cubic NaAg2 (space group Fd-3m) was studied in DFT-PBEsol, where its volume per atom equals 20.1 A^3/atom. Experimentally, it has a volume of 20.72 Å³/atom (diffraction).

tetragonal KMgYN2 (space group P-4m2) (under 4 GPa pressure) was studied in MACE-MPA-0 (machine-learned potential), where its volume per atom equals 19.6 A^3/atom.

Within DFT-PBEsol, MnFe3 (space group P4/mmm) (+3% biaxial strain in the (100) plane) is found to have a volume per atom of 11.1 A^3/atom.

Within DFT-PBE, monoclinic InGa2Al2Sb5 (space group Cm) ((010) in-plane biaxial strain of +0.8%) is found to have a volume per atom of 31.7 A^3/atom.

monoclinic ordered CoGe0.5Si0.5 (space group P21) ((001) in-plane biaxial strain of +1%) was studied in SevenNet-0 (machine-learned potential), where its volume per atom equals 11.8 A^3/atom.

hexagonal VMoN2 (space group P63/mmc) ((0001) in-plane biaxial strain of -0.8%) was studied in DFT-PBE, where its volume per atom equals 9.2 A^3/atom.

Within MACE-MPA-0+D3(BJ) (machine-learned potential), Cd4Zn4STe7 (space group Cm) (-1% biaxial strain in the (100) plane) is found to have a volume per atom of 30.1 A^3/atom.

Heusler Co2MnSi (space group Fm-3m) was studied in PET-OMat-S (machine-learned potential), where its volume per atom equals 11.2 A^3/atom. When it is measured, the volume is 11.09 Å³/atom (diffraction).

Within MACE-MPA-0 (machine-learned potential), rhombohedral Ba3IrMn2O9 (space group R3m) ((0001) in-plane biaxial strain of -3%) is found to have a volume per atom of 13.7 A^3/atom.

monoclinic TaNbW2O8 (space group Pm) was studied in DFT-PBEsol, where its volume per atom equals 11.3 A^3/atom.

Within DFT-PBEsol, cubic perovskite SrNbO3 (space group Pm-3m) ((001) in-plane biaxial strain of +2.4%) is found to have a volume per atom of 13.6 A^3/atom. In experiments on unstrained SrNbO3 (Pnma), the volume is 13.07 Å³/atom (diffraction).

Within DFT-PBEsol, monoclinic In4PAs2Sb (space group Cm) is found to have a volume per atom of 29.0 A^3/atom.

trigonal In3PAsSb (space group P3m1) was studied in MACE-MPA-0 (machine-learned potential), where its volume per atom equals 30.7 A^3/atom.

Within PET-OMat-S (machine-learned potential), orthorhombic GaAl2P3 (space group Imm2) is found to have a volume per atom of 20.9 A^3/atom.

Within DFT-PBEsol, orthorhombic Ti3TaSi4 (space group Pmmm) is found to have a volume per atom of 14.5 A^3/atom.

rhombohedral NaTaO3 (space group R3c) was studied in DFT-PBEsol, where its volume per atom equals 11.9 A^3/atom. Experiment gives NaTaO3 (Pnma) a volume of 11.74 Å³/atom (diffraction).

Within DFT (LDA), rhombohedral Hf3Nb2C5 (space group R-3m) ((0001) in-plane biaxial strain of +0.8%) is found to have a volume per atom of 11.7 A^3/atom.

cubic BaSrTi2O6 (space group Fm-3m) (under uniaxial strain of -0.75% in the [111] direction) was studied in DFT-PBEsol, where its volume per atom equals 12.2 A^3/atom.

monoclinic ordered NiSi0.75Ge0.25 (space group Pm) ((010) in-plane biaxial strain of -3.6%) was studied in DFT-PBE, where its volume per atom equals 12.3 A^3/atom.

Within DFT-r2SCAN, Ag11CuSn4 (space group Fmm2) is found to have a volume per atom of 18.5 A^3/atom.

Within DFT-PBEsol, Mg2SnSiN4 (space group I-4) (at 2 GPa) is found to have a volume per atom of 12.0 A^3/atom.

Within MACE-MPA-0+D3(BJ) (machine-learned potential), tetragonal BiOCl (space group P4/nmm) (-2% uniaxial strain along [001]) is found to have a volume per atom of 18.4 A^3/atom. Experiment gives unstrained BiOCl (P4/nmm) a volume of 18.52 Å³/atom (diffraction).

Within DFT-PBE, ZnV2O6 (space group C2) is found to have a volume per atom of 14.1 A^3/atom. When ZnV2O6 (C2) is measured, the volume is 11.07 Å³/atom (diffraction).

Within PET-OMat-S+D3(BJ) (machine-learned potential), rhombohedral ordered Ge2.5Si0.5N4 (space group R-3m) ((0001) in-plane biaxial strain of -3%) is found to have a volume per atom of 9.2 A^3/atom.

Within SevenNet-l3i5 (machine-learned potential), La3Si2 (space group P4/mbm) is found to have a volume per atom of 28.0 A^3/atom.

Within PET-MAD-S 1.6 (machine-learned potential), trigonal W2Mo (space group P-3m1) ((0001) in-plane biaxial strain of +0.75%) is found to have a volume per atom of 16.0 A^3/atom.

Within SevenNet-0 (machine-learned potential), monoclinic ordered Mg0.25Zn0.75O (space group Cm) (under uniaxial strain of +2% in the [001] direction) is found to have a volume per atom of 12.4 A^3/atom.

Within DFT-PBEsol, GdCoNi4 (space group Cmmm) (+0.5% uniaxial strain along [100]) is found to have a volume per atom of 13.2 A^3/atom.

Within DFT-r2SCAN, WC (space group P63mc) (+2% biaxial strain in the (0001) plane) is found to have a volume per atom of 12.9 A^3/atom. Measurements on unstrained WC (P-6m2) find a volume of 10.32 Å³/atom (diffraction).

Within DFT-PBEsol, rhombohedral InAlO3 (space group R3m) is found to have a volume per atom of 10.9 A^3/atom.

CsCl-type LiAg (space group Pm-3m) (under uniaxial strain of +2% in the [110] direction) was studied in DFT-PBE, where its volume per atom equals 16.3 A^3/atom. In experiments on unstrained LiAg (Pm-3m), the volume is 15.90 Å³/atom (diffraction).

Within DFT-PBEsol, cubic MoFe2Al (space group Fm-3m) is found to have a volume per atom of 12.1 A^3/atom.